{"formula": "Ca2RuCuO6", "sg": "R3", "xc": "SevenNet-l3i5 (machine-learned potential)", "enthalpy of formation [eV atom⁻¹]": -1.64}
{"formula": "CoNi3 (11-20)", "sg": "#166", "case": "3.7 Å film", "xc": "PBEsol", "work function Φ [eV]": 4.59}
{"formula": "wolframite-type MgMoO4", "sg": "P2/c", "case": "(001) surface, 4.9 Å film", "xc": "TM", "remark": "doubtful: it includes the strain energy of another functional's geometry", "γ_surf [J/m2]": 0.87}
{"formula": "TaW4Mo4", "case": "(100) slab, about 10 Å thick (on the ordered crystal's own axes)", "xc": "r2SCAN", "calculated band-gap energy [eV]": 0.00}
{"formula": "LuB12", "sg": "Fm-3m", "case": "(001) surface, 7.4 Å film", "xc": "r2SCAN", "γ_surf [J/m2]": 4.04}
{"formula": "Sn2GeSeTe2", "sg": "P3m1", "case": "neutral Sn-on-Te antisite (site 3 of 4), 48-atom cell", "xc": "HSE06", "calculated occupied-unoccupied gap [eV]": 0.000}
{"formula": "ordered In0.5Ga0.5P", "sg": "#160", "experiment": "In0.5Ga0.5P (alloy, F-43m): band gap = 1.9 eV (295 K)", "xc": "r2SCAN+rVV10", "calculated largest eigenvalue gap in the neighborhood of the Fermi level [eV]": 1.086, "calculated occupied-unoccupied gap [eV]": 1.086}
{"formula": "Bi4Sb2S2Te7", "sg": "#1", "xc": "r2SCAN+D3(BJ)", "calculated band-gap energy [eV]": 0.42}